With PET-MAD-S 1.6+D3(BJ) (machine-learned potential), we obtain for hexagonal Al2 S1 Se1 [#186] a cell volume per atom of 23.3 Å3/atom. With PBEsol, we obtain for monoclinic Mg3 O4 Sn1 [#8] a cell volume per atom of 13.4 Å3/atom. Calculations on tetragonal Li2 Ta1 Te2 [#115] with PET-OMat-S (machine-learned potential) (remark: doubtful: it relaxed to a cell whose proportions differ from the given one's by over 8%) yield a cell volume per atom of 25.9 Å3/atom. With SevenNet-l3i5 (machine-learned potential), we obtain for SrTi2SnO6 [Fm-3m] a cell volume per atom of 12.3 Å3/atom. With PBE, we obtain for trigonal Al3 Ga2 N6 Y1 [#156] a cell volume per atom of 12.2 Å3/atom. Calculations on Mn2PBr [P3m1] with rev-vdW-DF2 yield a cell volume per atom of 21.4 Å3/atom. With PET-OMat-S+D3(BJ) (machine-learned potential), we obtain for monoclinic Br4 Cl2 La1 Sc1 [#6] (+1.5% uniaxial strain along [001]) a cell volume per atom of 28.8 Å3/atom. With CHGNet 0.3.0 (machine-learned potential), we obtain for rhombohedral aluminium carbide (-3% biaxial strain in the (0001) plane) a cell volume per atom of 11.2 Å3/atom. Experimentally, unstrained Al4C3 (R-3m) has a volume of 11.42 Å³/atom (diffraction).